DFT results

According to DFT-r2SCAN, PbRb2Sb2 (space group Ibam) has a formation energy per atom of -0.39 eV atom⁻¹.
When unstrained PbO (P4/nmm) is measured, the smallest direct gap is 2.84 eV (300 K, optical absorption). According to HISS, PbO (space group I4/m) (+1.2% shear deformation between [100] and [001]) has a theoretical minimum direct band gap of 2.711 eV.
According to DFT-PBEsol, NiW3Ta2 (space group R-3m) (remark: doubtful) has a phonon resistivity ρph perpendicular to c at T = 300 K of 65.19 μΩ-cm, a phonon-limited electrical resistivity ρc at 300 K of 95.19 μΩ-cm, an EPC constant λ of 0.779 and a mean free path of electrons at 300 K of 1.486 nm.
According to rVV10, AsSeCl (space group C2/m) (at 1 GPa) has a maximum distance from Se to its first-shell neighbors of 2.606 angstrom and a relative volume change of -3.186 %.
At the RPA@r2SCAN level, SnLiN (space group P63mc) shows a formation energy per atom of -0.25 eV atom⁻¹.
At the DFT-PBEsol level, Al2S2Se (space group Imm2) (remark: doubtful) shows an ε∞ (isotropic average) of 5.513, a directionally averaged lattice thermal conductivity κL at 300 K of 11.07 W/m·K, an average κL at 300 K (isotopically pure) of 11.44 W/m·K and a mean long-wavelength refractive index of 2.348.
At the DFT-PBEsol level, rhombohedral TiBaO3 (ε_[11-20] = +1.5%, uniaxial) shows an E_strain of 1.328 meV atom⁻¹ and a uniaxial normal stress (compression negative) of 2.277 GPa.
At the TASK level, MnNa2O2 (space group P-3m1) shows a net magnetic moment μ of 0.86 μB/atom.
In the lab, unstrained SiC (3C, F-43m) shows a smallest direct gap of 6.0 eV (298 K). At the DFT (LDA) level, SiC (space group Imm2) (-1.5% biaxial strain in the (001) plane) shows a theoretical minimum direct band gap of 1.594 eV.
At the rev-vdW-DF2 level, MoYN3 (space group Ama2) (remark: doubtful) shows an effective mass of electrons of 0.67 m_0.
According to MACE-MPA-0 (machine-learned potential), Hf3CN (space group R3m) has a mean atomic volume of 14.3 A^3/atom.
At the mBEEF level, Pt2NaKRb2C4 (space group Cm) (remark: doubtful: the cell isn't fully relaxed) shows an orientationally averaged effective hole mass (harmonic average) of 0.477 m_0.